First-principles data

Q: What does DFT-PBE give for a 2D sheet of TaMoSe<sub>4</sub> (uniaxial strain of +3% in the sheet plane, transverse to the shortest primitive vector, no Poisson relaxation)?
A: The workfunction is 5.44 eV.

Task: estimate the DFT (LDA) result for cubic AlSb.
Answer: cell length a 6.129 Å, ρ 4.290 g/cc, mean nearest-neighbour distance 2.654 Å, min. Al–1NN distance 2.654 Å and longest Al–neighbour distance in the first coordination sphere 2.654 Å
Measurements on AlSb (F-43m) find a = 6.136 Å (sphalerite, 298 K) and a density of 4218 kg/m³, or 4.218 g/cm³ (298 K).

Q: What does MS2 give for HgPbSTe [R3m, rhombohedral] (remark: doubtful: it includes the strain energy of another functional's geometry)?
A: The enthalpy of formation is -0.22 eV/atom.

Q: What does DFT-PBE give for Sc<sub>11</sub>VAs<sub>4</sub>P<sub>4</sub> [P4/m, tetragonal]?
A: The average volume per atom is 19.5 Å^3/atom.

Task: estimate the DFT (r2SCAN) result for rock-salt CaS [Fm-3m] (at 6 GPa).
Answer: melting temperature 3533 K
When CaS (cubic, Fm-3m) at ambient pressure is measured, the melting point is 2525 °C.

Task: estimate the DFT-PBE result for SnSi7C8 [Cm] (-1.5% uniaxial strain along [001]).
Answer: calculated smallest valence-to-conduction band gap at the same k-point 1.595 eV

Q: What does PBE0 give for rhodochrosite (MnCO3) [R-3c, rhombohedral]?
A: The calculated band gap E<sub>g</sub> is 6.10 eV.

Task: estimate the PBE+U result for Sr5NiV4O14 [P1].
Answer: highest spin moment of any atom 1.810 Bohr magnetons

Q: What does RPBE give for ordered LiTa<sub>0.5</sub>Nb<sub>0.5</sub>S<sub>3</sub> [R3, rhombohedral]?
A: The calculated smallest valence-to-conduction band gap at the same k-point is 1.295 eV.

Task: estimate the RPBE result for BaCa<sub>2</sub>F<sub>6</sub> [P-3m1, trigonal].
Answer: calculated band gap E<sub>g</sub> 7.05 eV

Q: What does DFT-PBE give for VNb<sub>2</sub>TaC<sub>4</sub> [R3m, rhombohedral] (+1% [0001] uniaxial strain)?
A: The density of states within about 0.2 eV of the Fermi energy is 0.408 states/eV per atom, the strain energy E<sub>s</sub> is 1.402 meV per atom and the tension-positive uniaxial stress is 4.357 GPa.

Q: What does SCAN give for TaCoRe [P3m1, trigonal]?
A: The magnetization M is 0.72 μB/atom.

Q: What does MACE-MPA-0 (machine-learned potential) give for CuNi<sub>2</sub>O<sub>4</sub> [Fd-3m, cubic]?
A: The compression modulus is 139 GPa.

Task: estimate the GW (G0W0@LDA) result for InAl2AsSb2 [Cm].
Answer: calculated band gap E<sub>g</sub> 0.98 eV

Q: What does DFT-PBE give for Li<sub>3</sub>P [P6/mmm, hexagonal] (remark: without LO-TO splitting)?
A: The maximum zone-center phonon frequency (no LO-TO splitting) is 536 cm^-1.

Task: estimate the DFT-PBE result for Rb<sub>4</sub>CuBiBr<sub>3</sub> [P-6m2, hexagonal].
Answer: ρ 3.229 g/cc, mean nearest-neighbour distance 3.339 Å, cell length a 10.30 Å, unit-cell edge length c 4.781 Å and average nearest-neighbor distance at the 2-coordinate Bi site 2.390 Å

Task: estimate the PET-OMat-S (machine-learned potential) result for a 2D sheet of Cr<sub>4</sub>S<sub>3</sub>OBr<sub>4</sub> (in-plane ε<sub>xx</sub> = ε<sub>yy</sub> = +0.5%).
Answer: strain energy E<sub>s</sub> 0.436 meV per atom and mean in-plane 2D stress (positive = tensile) 0.505 N/m

Task: estimate the DFT-PBEsol result for TiTaNb2N4 [P4/mmm] (at 4.5 GPa).
Answer: change in cell volume -1.314 %

Task: estimate the MACE-MPA-0 (machine-learned potential) result for Ca<sub>2</sub>TiSnO<sub>6</sub> [Pmm2, orthorhombic] (remark: doubtful: the cell is unstable against strain in DFT).
Answer: G<sub>H</sub> 35.06 GPa, VRH Young's modulus 94.35 GPa, ν (Hill average) 0.346, aggregate compressional wave velocity V<sub>P</sub> 5.846 km/s, polycrystalline transverse sound velocity 2.838 km/s and Debye characteristic temperature from elastic data 403.0 K

Task: estimate the DFT (r2SCAN) result for Ba<sub>2</sub>BiNbO<sub>6</sub> [Pmm2, orthorhombic] (remark: doubtful: it includes the strain energy of another functional's geometry).
Answer: enthalpy of formation -2.57 eV/atom

Task: estimate the HSE06@PBE result for LaBiAl<sub>2</sub>O<sub>6</sub> [P4<sub>2</sub>/mcm, tetragonal] (-3% equibiaxial strain in (001), other strain components zero).
Answer: calculated band gap E<sub>g</sub> 4.18 eV

Task: estimate the bond-order (force field) result for Cd2SeTe [R3m].
Answer: average volume per atom 30.7 Å^3/atom

Q: What does hybrid DFT (HSE06) give for zinc-blende AgI (biaxial ε<sub>∥</sub> = -1.5%, (001) plane)?
A: The calculated smallest valence-to-conduction band gap at the same k-point is 2.485 eV.
As measured, unstrained AgI (zincblende, F-43m) has a band gap of 2.8 eV.

Q: What does PBE+D3(BJ) give for SnMoS<sub>4</sub> [Cm, monoclinic] (biaxial ε<sub>∥</sub> = -3%, (100) plane)?
A: The density of states within about 0.2 eV of the Fermi energy is 0.365 states/eV per atom, the strain energy E<sub>s</sub> is 18.37 meV per atom and the mean in-plane stress σ<sub>∥</sub> (positive = tensile) is -4.998 GPa.

Q: What does GFN1-xTB (tight binding) give for rock-salt GaN [Fm-3m] (remark: without LO-TO splitting)?
A: The maximum zone-center phonon frequency (no LO-TO splitting) is 93 cm^-1.
Measurements on GaN (F-43m) find a highest zone-centre phonon of 552 cm⁻¹.

Q: What does DFT-PBEsol give for a sheet of MoW3Se6Te2 (+2% uniaxial strain in its plane, at right angles to a shortest lattice vector) (remark: doubtful)?
A: The CBM depth below vacuum is 3.51 eV.

Q: What does PET-OMAD-S (machine-learned potential) give for In [Pmmn, orthorhombic] (at p = 1 GPa)?
A: The average volume per atom is 25.0 Å^3/atom.
Measurements on In (I4/mmm) at ambient pressure find a volume of 25.49 Å³/atom (diffraction).

Task: estimate the PBEsol+D3(BJ)-ATM result for YAlO<sub>3</sub> [Imma, orthorhombic].
Answer: enthalpy of formation -3.48 eV/atom
As measured, YAlO3 (perovskite, Pnma) has a formation enthalpy of -1813.4 kJ/mol (298 K).

Q: What does DFT (LDA) give for ordered SrZr<sub>0.5</sub>Ti<sub>0.5</sub>O<sub>3</sub> [P4/mmm, tetragonal] (at p = 10 GPa)?
A: The average electron effective mass is 0.51 m₀.

Q: What does DFT-PBEsol give for Fe9PtPd2 [P4/mmm] (+1% biaxial strain in the (001) plane)?
A: The magnetization M is 2.09 μB/atom.

Q: What does rSCAN give for Hf2Pt2S7Se [Cm]?
A: The average electron effective mass is 0.44 m₀.

Q: What does HSE06@PBE give for SrGaGeH [P3m1, trigonal] (biaxial ε<sub>∥</sub> = -1%, (10-10) plane)?
A: The calculated smallest valence-to-conduction band gap at the same k-point is 0.964 eV.